Simulation summary

## La2NiSb in Pnma, No. 62, +2% uniaxial strain along [001]
HSEsol results
volume: 27.0 Å³/atom

## delafossite AgAlO2 in R-3m, No. 166
DFT (r2SCAN) results
volume: 11.0 Å³/atom
experiment: AgAlO2 (P63/mmc): volume = 11.09 Å³/atom (diffraction)

## CdSnF6 in R-3, No. 148
MS-B86bl results
volume: 17.6 Å³/atom
experiment: volume = 15.06 Å³/atom (diffraction)

## enargite-type Cu3PSe4, -1% biaxial strain in the (001) plane
PET-OMat-S (machine-learned potential) results
volume: 20.7 Å³/atom
experiment: unstrained Cu3PSe4 (Pmn21): volume = 20.45 Å³/atom (diffraction)

## PbCdSnSe3 in Imm2
DFT (r2SCAN) results
volume: 26.7 Å³/atom

## Fe6Ga2N in P4/mmm, No. 123
PET-OMat-S (machine-learned potential) results
volume: 11.3 Å³/atom

## V2FeIr9 in P4/mmm, No. 123
DFT (PBEsol) results
remark: not the ground state
volume: 13.6 Å³/atom

## TaAu3Ni in C2/c
DFT (PBEsol) results
volume: 15.7 Å³/atom

## ZrTi2NbN4 in R3m
DFT (r2SCAN) results
volume: 10.5 Å³/atom

## ordered Sc4CNSe1.5S0.5 in C2/m, No. 12, -1.5% biaxial strain in the (001) plane
DFT (PBEsol) results
volume: 14.8 Å³/atom

## Ti3Cu4 in I4/mmm, No. 139, -0.8% uniaxial strain along [001]
EAM (force field) results
volume: 14.4 Å³/atom
experiment: unstrained Ti3Cu4 (I4/mmm): volume = 13.86 Å³/atom (diffraction)

## VNiSb in P63/mmc, No. 194
SevenNet-0 (machine-learned potential) results
volume: 14.8 Å³/atom

## Nb4Co3Ni3Cu2 in Pm, No. 6, +0.8% biaxial strain in the (001) plane
hybrid DFT (HSE06) results
volume: 12.9 Å³/atom

## NiTlS in C2/m, No. 12
hybrid DFT (HSE06) results
remark: doubtful: it relaxed to a cell whose proportions differ from the given one's by over 8%
volume: 22.1 Å³/atom

## Ag2CuF4 in Cmce, No. 64, -0.5% biaxial strain in the (001) plane
DFT (PBEsol) results
volume: 15.1 Å³/atom

## Na2CaMnP2O8 in P-3m1, No. 164
SevenNet-l3i5 (machine-learned potential) results
volume: 12.2 Å³/atom

## Ga4AlN2Sb3 in R3m
DFT-LDA results
volume: 20.7 Å³/atom

## Cu2NiSn in P4/nmm, No. 129
DFT (PBEsol) results
volume: 13.3 Å³/atom
experiment: Cu2NiSn (Fm-3m): volume = 13.26 Å³/atom (diffraction)

## In5B3As5Sb3 in R3m, No. 160
DFT (r2SCAN) results
volume: 25.2 Å³/atom

## cubic perovskite CdTiO3 in Pm-3m
DFT (r2SCAN) results
volume: 11.4 Å³/atom
experiment: volume = 10.55 Å³/atom (diffraction)

## C6N6O3 in P21, No. 4, +2.25% biaxial strain in the (001) plane
r²SCAN+D3(BJ) results
volume: 13.2 Å³/atom

## YBi in Pm-3m, No. 221
DFT (r2SCAN) results
volume: 29.3 Å³/atom

## LaMn2 in Fd-3m, No. 227
vdW-DF results
remark: not the ground state
volume: 20.7 Å³/atom

## O3-LiCrO2
DFT (PBEsol) results
remark: not the ground state
volume: 8.7 Å³/atom
experiment: volume = 8.76 Å³/atom (diffraction)

## Be2SnPbAs4 in I-4, No. 82, at 1 GPa
DFT (PBEsol) results
volume: 22.1 Å³/atom

## ZrRhGa in P-6m2, No. 187
SevenNet-l3i5 (machine-learned potential) results
volume: 17.5 Å³/atom

## Ag8Sn in I4/mmm, No. 139
DFT (r2SCAN) results
volume: 17.9 Å³/atom

## Pd3Mg7 in Im-3m, No. 229
DFT (r2SCAN) results
volume: 19.8 Å³/atom

## Y2AsBi in P4/mmm, No. 123
DFT (r2SCAN) results
volume: 28.2 Å³/atom

## rock-salt HfN
DFT (r2SCAN) results
volume: 11.6 Å³/atom
experiment: volume = 11.53 Å³/atom (diffraction)

## MgSnBi2 in P4/mmm, No. 123
DFT (PBEsol) results
volume: 27.3 Å³/atom

## Ag2MnGaSe4 in Fmm2, No. 42
SevenNet-0 (machine-learned potential) results
volume: 25.8 Å³/atom